Computed values

Within sX-LDA, the (11-20) surface of CdCN2 (R-3m) (5.3 Å film) is found to have a calculated band gap of 2.84 eV.
monoclinic Sn5In4 (C2/m) was studied in HSE06, where its calculated band gap equals 0.00 eV.
Within HSE06, orthorhombic Ag2O3 (Fdd2) is found to have a calculated band gap of 1.74 eV.
tetragonal ZnPd6Ta (P4/mmm) was studied in r²SCAN, where its calculated band gap equals 0.00 eV.
monoclinic Sb6SeTe8 (C2/m) was studied in HISS, where its calculated band gap equals 0.49 eV.
Within LDA, tetragonal Nb2TiSi2 (P4/mbm) is found to have a calculated band gap of 0.00 eV.
monoclinic ordered Mg0.5Cd0.5Se (Cm) was studied in r²SCAN-L, where its calculated band gap equals 1.82 eV.
The (010) surface of AgCu3Au4Sn4 (C2/m) (6.5 Å film) was studied in HISS, where its calculated band gap equals 0.00 eV.
Within MS-PBEl, In2AsSb (C2/m) is found to have a calculated band gap of 0.00 eV. In the lab, InAs0.50Sb0.50 (alloy, zinc blende, F-43m) shows a band gap of 0.11 eV (film, 5 K, magneto-infrared transmission).
A (010)-oriented film of HCdOF (thickness t ≈ 11 Å (ordered-cell indices), Cl substitution at the outermost F sites) was studied in HSE06, where its calculated band gap equals 3.46 eV.
Within HSE06, LaTaN2O (P21/m) is found to have a calculated band gap of 3.38 eV. When LaTaN2O (phase not stated) is measured, the optical gap is 2.0 eV (powder, diffuse reflectance onset).
The (110) surface of tetragonal AlMnSi (I4mm) (t_film = 4.2 Å) was studied in HSE06+SOC, where its calculated band gap equals 0.00 eV.
monoclinic ordered HfTa3Si1.5Ge0.5 (C2) was studied in r²SCAN-L, where its calculated band gap equals 0.00 eV.
Within HSE06, monoclinic ordered MoTe1.5S0.5 (Cm) is found to have a calculated band gap of 1.24 eV.
The (010) surface of monoclinic Zr5YN6 (C2/m) (t_film = 4.9 Å) was studied in r²SCAN+SOC, where its calculated band gap equals 0.00 eV.
Within r²SCAN, the (001) surface of orthorhombic InLa2 (Pnma) (t_film = 14.6 Å) is found to have a calculated band gap of 0.00 eV.
Within HSE06, trigonal NaKPH (P3m1) is found to have a calculated band gap of 1.82 eV.
Within HSE12s, the (001) surface of cubic SnCaF6 (Fm-3m) (t_film = 8.4 Å) is found to have a calculated band gap of 8.18 eV.
monoclinic ordered Ba0.5Sr0.5Co2O3 (C2/m) was studied in HISS (remark: doubtful: the cells may differ in a second way, such as a distortion that only some of them made, so their differences needn't come from the stated change), where its calculated band gap equals 3.39 eV.
monoclinic Zn5Mn2 (C2/c) was studied in HSE06 (remark: not the ground state), where its calculated band gap equals 0.00 eV.
Within HSE06, RbKC2 (Pnma) is found to have a calculated band gap of 5.03 eV.
Within HSE06, the (100) surface of monoclinic Cu9ScCa2 (C2/m) (t_film = 12.2 Å) is found to have a calculated band gap of 0.00 eV.
The (010) surface of Sc2Pt2Ga3Al (Cm) (8.4 Å film) was studied in HSE06, where its calculated band gap equals 0.00 eV.
Cs2CuAuBr6 (I4/mmm) was studied in HISS+SOC, where its calculated band gap equals 1.83 eV.